DFT results

ordered MgS0.5Se0.5 (space group R3m) | PBEsol | volume: 24.3 Å³ per atom
BaZrO3 (space group I4/mcm) | HSE06@PBE | theoretical smallest direct gap: 5.111 eV [lab value: BaZrO3 (cubic perovskite, Pm-3m): smallest direct gap = 4.89 eV (UV-visible transmittance)]
ordered NiSi0.125Ge0.875 (space group Pm), +2.4% biaxial strain parallel to (001), zero out-of-plane strain | LDA | theoretical band gap: 0.00 eV
TlPbI3 (space group Cmcm) | LDA | mean electron mass: 0.35 electron masses